CoWP (Pnma) was studied in CHGNet 0.3.0 (machine-learned potential) (remark: doubtful: it relaxed to a cell whose proportions differ from the given one's by over 8%), where its volume equals 12.3 Å³ per atom.
TaVS5 (I4mm) (P = 4 GPa) was studied in PET-MAD-S 1.6 (machine-learned potential), where its volume equals 29.1 Å³ per atom.
Within MACE-MPA-0 (machine-learned potential), ZnAl2O4 (I4/mmm) is found to have a volume of 11.0 Å³ per atom. As measured, ZnAl2O4 (Fd-3m) has a volume of 9.46 Å³/atom (diffraction).
Within r2SCAN meta-GGA, K2SeBr6 (Fm-3m) (-2% uniaxial strain along [111]) is found to have a volume of 31.8 Å³ per atom. When unstrained K2SeBr6 (Fm-3m) is measured, the volume is 30.91 Å³/atom (diffraction).
Ga4AlP2As3 (R3m) (-1% biaxial strain in the (0001) plane) was studied in PET-OMAD-S (machine-learned potential), where its volume equals 21.4 Å³ per atom.
Within SevenNet-0+D3(BJ) (machine-learned potential), W4S5Te3 (Pm) is found to have a volume of 20.2 Å³ per atom.
Within SevenNet-0 (machine-learned potential), Ag2CuIn3Sn2 (Pm) (remark: doubtful: it relaxed to a cell whose proportions differ from the given one's by over 8%) is found to have a volume of 22.9 Å³ per atom.
Co2PtPd2Ni3 (Pmm2) was studied in EAM (force field), where its volume equals 12.4 Å³ per atom.
Within rigid-ion Morse (force field), orthorhombic tridymite (SiO2) (C2221) is found to have a volume of 15.2 Å³ per atom. As measured, SiO2 (C2221) has a volume of 15.08 Å³/atom (diffraction).
Within PBE+D3(BJ), WPtS4 (C2/m) is found to have a volume of 18.2 Å³ per atom.
Within PET-MAD-S 1.6 (machine-learned potential), Sn5Si3 (P3m1) (P = 2 GPa) is found to have a volume of 28.2 Å³ per atom.
Within WC, LiCo4PBi2 (P4/mmm) (remark: doubtful) is found to have a volume of 19.1 Å³ per atom.
Si2CGe (Cm) (-1.2% strain applied along the [100] axis) was studied in PET-OMAD-S (machine-learned potential), where its volume equals 15.0 Å³ per atom.
wurtzite beryllium telluride was studied in PBE+D3(BJ), where its volume equals 21.8 Å³ per atom.
Within r²SCAN+rVV10, Ge2SbInSe5 (P3m1) is found to have a volume of 24.6 Å³ per atom.
HfWO5 (Amm2) was studied in DFT-LDA, where its volume equals 13.8 Å³ per atom.
Within DFT (PBEsol), MnRu3 (P4/mmm) (remark: doubtful) is found to have a volume of 12.7 Å³ per atom.
Within PET-OMat-S (machine-learned potential), Mg5ZnO6 (P2/m) is found to have a volume of 9.7 Å³ per atom.
Rb2WHgF6 (Fm-3m) was studied in SevenNet-l3i5 (machine-learned potential), where its volume equals 23.8 Å³ per atom.
LiCS2 (P2_1/c) was studied in DFT-LDA, where its volume equals 15.6 Å³ per atom.
Co3PtSi4 (R3) was studied in MACE-MPA-0 (machine-learned potential), where its volume equals 11.7 Å³ per atom.
Within Stillinger-Weber (force field), CdHgSe2 (Pmn2_1) is found to have a volume of 27.9 Å³ per atom.
Within MACE-MPA-0 (machine-learned potential), rhombohedral BiAlO3 is found to have a volume of 11.6 Å³ per atom.
In6WO12 (R-3) (biaxially strained by +1.5% in the (0001) plane) was studied in DFT (PBEsol), where its volume equals 12.5 Å³ per atom. Measurements on unstrained In6WO12 (R-3) find a volume of 12.19 Å³/atom (diffraction).
Within GFN1-xTB (tight binding), NbW2MoSe8 (P-6m2) is found to have a volume of 18.8 Å³ per atom.
Within DFT (PBEsol), Ba2TiNbO6 (P4/mmm) is found to have a volume of 13.1 Å³ per atom.
Within PET-OMAD-S (machine-learned potential), Cd3CTe (Pmmm) (P = 1 GPa) is found to have a volume of 21.8 Å³ per atom.
MgAu2P (Cmcm) was studied in DFT (PBEsol), where its volume equals 17.9 Å³ per atom.
MgZn3GeO6 (R3m) was studied in SevenNet-l3i5 (machine-learned potential), where its volume equals 11.7 Å³ per atom.
Within DFT (PBEsol), Sn2CSi5 (Cmm2) (-2.25% strain applied along the [010] axis) is found to have a volume of 20.0 Å³ per atom.
ScHfCo2 (Fm-3m) was studied in DFT (PBE), where its volume equals 15.5 Å³ per atom.
HfSeO5 (Pnma) was studied in DFT (PBE), where its volume equals 17.7 Å³ per atom.